Simulation summary

- LaInO3 in R-3c: revPBE average volume per atom 15 Å^3/atom [expt.: LaInO3 (Pnma): volume = 13.97 Å³/atom (295 K, diffraction)]
- rhombohedral ordered Cd0.5Zn0.5O in R3m: LDA average volume per atom 13 Å^3/atom